- ScTlGeCl6, film with its surfaces parallel to the (11-20) planes, about 10 Å thick (on the ordered crystal's own axes), with F for the outermost Cl: HSE06 hybrid DFT theoretical smallest direct gap 4.251 eV
- Bi2Te2Se (010) surface (space group P21/m), 4.3 Å film: HSE06 hybrid DFT theoretical smallest direct gap 1.123 eV [measured: bulk Bi2Te2Se (kawazulite, rhombohedral tetradymite-type, R-3m): band gap = 0.28 eV (295 K, infrared transmission)]
- GaAl4N2As3 (space group R3m), (11-20) surface, 7.3 Å film: HSE06 hybrid DFT (remark: doubtful: the cells may differ in a second way, such as a distortion that only some of them made, so their differences needn't come from the stated change) theoretical smallest direct gap 2.194 eV
- Ba2Pd6AlSb (space group R-3m): HISS (remark: doubtful) theoretical smallest direct gap 0.570 eV
- Cd4HgSe5 (space group R3m): r2SCAN meta-GGA theoretical smallest direct gap 0.474 eV
- zirconium germanate (101) surface (space group I41/a), 13.3 Å film: DFT (PBEsol) theoretical smallest direct gap 3.451 eV
- LuTlPo2 (space group R-3m): HSE06 hybrid DFT theoretical smallest direct gap 1.175 eV
- Na4LiI5 (001) surface (space group Immm), 11.2 Å film: HSE06 hybrid DFT theoretical smallest direct gap 4.111 eV